Computed values

At the PET-OMat-S (machine-learned potential) level, Tl2MoO6 in P-31m shows an elastic constant C44 of 50.37 GPa, a Poisson's ratio (Hill) of 0.333, a speed of sound (longitudinal, polycrystalline) of 5.099 km/s, a polycrystalline transverse sound velocity of 2.549 km/s and a Debye temperature from elastic wave velocities of 359.8 K.
At the PET-OMat-S (machine-learned potential) level, Al3Co in Pm-3m shows a formation energy per atom of -0.2 eV atom⁻¹. As measured, Al3Co (phase not stated) has a formation enthalpy of -36.4 kcal/mol (298 K).
At the GFN1-xTB (tight binding) level, TaWTi6C8 in P2/m (uniaxially strained by -0.75% along [010]) shows an elastic strain energy of 0.591 meV atom⁻¹ and a uniaxial tensile stress (negative in compression) of -3.013 GPa.
According to DFT (r2SCAN), Ti4CrAlN2 in P-6m2 (uniaxially strained by +1% along [0001]) has a density of states N(E) averaged over approximately EF ± 0.2 eV of 0.543 states/eV per atom, a degree of spin polarisation around EF of 12.55 % and a largest local spin magnetic moment μ_spin of 2.940 μB.
According to revPBE, PbRuO3 in Pm-3m has a magnetic moment of 0.4 μB per atom.
According to DFT (PBE), AlB2N3 in Cm has a computed energy gap of 2.1 eV.
At the RPBE level, Cu2O3 in Pn-3m shows a density of states N(E) averaged over approximately EF ± 0.2 eV of 0.860 states/eV per atom.
According to PET-OMAD-S+D3(BJ) (machine-learned potential), Cu3VSe2S2 in Cmm2 (ε_biax = -2.4% in the (010) plane) has a mean atomic volume of 18 Å³ per atom.
At the DFT (PBEsol) level, Ag2TiWO6 in R3 (remark: doubtful: it includes the strain energy of another functional's geometry) shows a formation energy per atom of -1.7 eV atom⁻¹.
At the DFT (r2SCAN) level, R-phase BiFeO3 shows a mean atomic volume of 12 Å³ per atom. Experimentally, it has a volume of 12.48 Å³/atom (diffraction).
At the vdW-DF level, ordered Mg0.5Cd0.5GeP2 in I-4 (ε_biax = +1.2% in the (001) plane) shows a hole effective mass (harmonic mean over directions) of 0.254 m0.
According to DFT (r2SCAN), ordered Sc0.5Al0.5N in Cm (uniaxially strained by +1.5% along [001]) has a maximum first-shell Sc–neighbour separation r_max of 2.168 Å and an average transverse strain of -0.461 %.
At the DFT (PBEsol) level, ordered HgS0.5Te0.5 in P3m1 (ε_biax = +2% in the (0001) plane) shows a mean atomic volume of 31 Å³ per atom.
According to Stillinger-Weber (force field), 8H-ZnS (ε_biax = +1% in the (10-10) plane) has an elastic strain energy of 1.116 meV atom⁻¹ and a direction-averaged in-plane stress σip (positive for tension) of 0.900 GPa.
At the DFT (PBE) level, ordered AlIn0.5Ga0.5O3 in R3 shows an electron band mass of 0.29 m0.
According to DFT (r2SCAN), ordered Hf0.8Zr0.2N in Immm has a cell parameter a of 3.199 Å, a unit-cell parameter b of 4.527 Å, a lattice constant c of 16.02 Å, a density of 12.53 g/cm3, a mean distance to the closest neighbouring atom of 2.244 Å and a minimum distance from Hf to its nearest neighbors of 2.221 Å.